* ordered Ge0.7Si0.3 [#160]: PET-OMAD-S (machine-learned potential) volume 21.8 Å³ per atom
* CaCdZn2S4 [#38], [100] axis strained uniaxially by -1.5%: r2SCAN lowest optical phonon at the zone centre (negative if imaginary) 45.81 cm⁻¹, mean electronic relative permittivity 5.025, long-wavelength refractive index (mean over directions) 2.242
* ordered Mg0.25Cd0.75Te [#215]: r2SCAN density 5.190 g/cm³, mean distance to the nearest neighbour 2.814 Å, lattice constant a 6.534 Å, mean distance from the Te site to its 4 nearest neighbours 2.829 Å
* Cs2Zn3Zr2S8 [#2]: MACE-MPA-0+D3(BJ) (machine-learned potential) energy of formation -1.23 eV per atom
* chalcopyrite zinc silicon diphosphide [#122], [110] axis strained uniaxially by -1%: r2SCAN lowest optical phonon at the zone centre (negative if imaginary) 109.0 cm⁻¹, mean electronic relative permittivity 9.498, long-wavelength refractive index (mean over directions) 3.082 [measured: unstrained ZnSiP2 (I-42d): electronic permittivity 9.26 (in the basal plane, 300 K, infrared reflectivity), refractive index 3.06 (at 900 nm, in the basal plane, 300 K)]
* strontium yttrate [#63]: PBEsol elastic Debye temperature 460.3 K [measured: SrY2O4 (Pnma): Debye temperature 471 K (polycrystal, from elastic constants, from room-temperature sound velocities, ultrasonic pulse-echo)]
* NbB4 [#71], using the CrB4 cell parameters: PBEsol lowest optical phonon at the zone centre (negative if imaginary) 409.3 cm⁻¹
* ferric niobate [#30], using the ScNbO4 cell parameters: GW (G₀W₀@HSE06) calculated band gap 3.86 eV [measured: unstrained FeNbO4 (alloy, Pbcn): band gap 2.08 eV (photoelectrochemical spectral response)]
* LuCuSn [#194]: r2SCAN volume 20.5 Å³ per atom
* IrAlO4 [#65]: r2SCAN density of states within about 0.2 eV of the Fermi level 0.390 states/eV per atom, Drude plasma energy (mean over directions) 2.177 eV, resistivity times mean free path, ρλ (mean over directions) 25.22 10⁻¹⁶ Ω m²
* VSn [#139]: HSE03 density of states within about 0.4 eV of the Fermi level 0.524 states/eV per atom
* KLaTe2 [#166]: SCAN+rVV10 calculated band gap 1.91 eV
* potassium fluoride [#225], -0.8% (111) biaxial strain: PBEsol (remark: without LO-TO splitting) top optical phonon 188 cm⁻¹ [measured: unstrained KF (Fm-3m): highest zone-centre phonon 185.8 cm⁻¹]
* La3FeSb [P4mm]: r2SCAN volume 28.8 Å³ per atom
* La2NiTe [#166]: HSE03 lowest optical phonon at the zone centre (negative if imaginary) 57.50 cm⁻¹
* RbScS2 [#194]: LDA calculated band gap 1.60 eV